Experiment gives bulk SiO2 (P42/mnm) an optical gap of 8.75 eV (single crystal, 290 K, optical absorption threshold). PBE+D4 predicts that rutile-type SiO₂ (101) (9.0 Å film) has a calculated band gap of 3.85 eV.
hybrid DFT (HSE06) gives a two-dimensional structure of HfS₃ (hafnium sulfide) an E_vac − E_VBM of 6.59 eV.
EAM (force field) gives B2 W₀.₅Mo₀.₅ (110) (space group Pm3̄m) (11.1 Å film) a γ_surf of 2.39 J/m².
HSE03 gives ordered Mg₀.₅Cd₀.₅S₀.₂₅Se₀.₂₅Te₀.₅ (space group Pmm2) (remark: doubtful: it includes the strain energy of another functional's geometry) an energy of mixing ΔE_mix (reference states: Cd₄SSeTe₂ and Mg₄SSeTe₂, both in space group Pmm2) of -0.542 meV/atom.
MACE-MPA-0 (machine-learned potential) gives a S-on-P substitution (SP) in MoP (molybdenum phosphide) (space group P3m1) (1 in 18) a substitution energy E_sub of 0.47 eV.
PET-OMAD-S (machine-learned potential) predicts that ordered HgS₀.₂Te₀.₈ (space group Imm2) has a V/N of 32.5 Å^3/atom.
SevenNet-0 (machine-learned potential) predicts that a (100) slab of Sc₃CoC₄ (scandium cobalt carbide) (space group Immm) (3.4 Å film) has a γ_surf of 1.53 J/m².
SevenNet-0+D3(BJ) (machine-learned potential) predicts that Li4SiGe3O10 (space group P1) has an E_form of -2.13 eV atom⁻¹.
PBE+D3(BJ) predicts that a neutral W antisite on the Mo site (W(Mo)) (site 1 of 2) in WMo₂VS₈ (tungsten molybdenum vanadium sulfide) (space group Cm) (24-atom cell) has an average outward relaxation of the first-neighbor shell around the defect of 0.000 Å and a maximum host-atom displacement of 0.007 Å.
DFT (LDA) gives a (110) slab of CoNiSi₂ (cobalt nickel silicide) (space group Pmm2) (4.4 Å film) a WF of 5.18 eV.
DFT-PBE gives a Pb-on-Ga substitution (PbGa) (site 2 of 2) in ordered Ga₀.₆Al₀.₄N (space group I4̄m2) (1 in 15) a lattice parameter a of 3.203 Å, a cell length c of 22.57 Å, a mean distance between the dopant and its 4 nearest neighbours of 2.255 Å and a relative change in volume per atom of 2.373 %.
DFT-PBEsol predicts that neutral H at an interstitial site (Hᵢ) in ordered AlP₀.₅As₀.₅ (space group Pmn2₁) (32-atom cell) has a maximum host-atom displacement of 0.699 Å.
DFT (r2SCAN) predicts that a Fe-on-Ta substitution (FeTa) in a sheet of TaS₂ (tantalum sulfide) (1 in 12) (remark: doubtful) has a density of states N(E) averaged over approximately EF ± 0.4 eV of 0.296 states/eV per atom.
DFT-PBE predicts that CoNiSi4 (space group R-3m) has a density of states N(E) averaged over approximately EF ± 0.2 eV of 0.180 states/eV per atom.
DFT (r2SCAN) predicts that a (112̄0) slab of TiS (titanium sulfide) (space group P6̄m2) (6.4 Å film) (remark: doubtful: it includes the strain energy of another functional's geometry) has a γ_surf of 1.76 J/m².
PBE+rVV10L predicts that a Sn-on-Al substitution (SnAl) (site 1 of 3) in intermetallic NbWAl₆ (space group Cmmm) (1 in 24) (remark: doubtful: it includes the strain energy of another functional's geometry) has a substitution energy E_sub of 1.69 eV.
DFT-PBE gives perovskite YTiO₃ (100) (8.6 Å film) a density of states N(E) averaged over approximately EF ± 0.2 eV of 0.256 states/eV per atom, a near-EF spin polarization of 91.11 % and a highest spin moment of any atom of 0.531 μ_B.
PBE+D3(BJ) gives a neutral W antisite on the Mo site (WMo) (next to 3 Se and 3 Te) in ordered W₀.₅Mo₀.₅Se₁.₇₅Te₀.₂₅ (space group P3m1) (36-atom cell, from the pure elements) a ΔEf of 0.49 eV.
In experiments on PbI2 (P-3m1), the formation enthalpy is -175.5 kJ/mol, or -0.6063 eV/atom (standard enthalpy quoted from a thermochemical table). r²SCAN+rVV10 predicts that 6R-PbI2 (space group R-3m) has an E_form of -1.01 eV atom⁻¹.
DFT (r2SCAN) gives a neutral N vacancy (VN) (site 1 of 4) in Hf₈N₅ (hafnium nitride) (space group P4̄m2) (26-atom cell, N-rich) a ΔEf of 4.16 eV.
DFT-PBEsol predicts that Au substituting for Zn in ScZnInO4 (space group R3m) (1 in 4) has a lattice parameter a of 3.413 Å, a cell length c of 26.38 Å, a mean distance between the dopant and its 4 nearest neighbours of 2.215 Å and a relative change in volume per atom of 2.015 %.
When BN (cubic, F-43m) is measured, the electron affinity is -0.3 eV. HSE06@PBE predicts that w-BN (112̄0) (3.8 Å film) has an EA of 3.52 eV.
TPSS gives Cr₄MnVO₈ (chromium manganese vanadium oxide) (space group F4̄3m) (remark: not the ground state; doubtful) a density of states N(E) averaged over approximately EF ± 0.4 eV of 0.352 states/eV per atom and a near-EF spin polarization of 62.75 %.
optB88-vdW predicts that tetragonal BaWO₄ (001) (9.7 Å film) has an E_vac − E_VBM of 6.81 eV.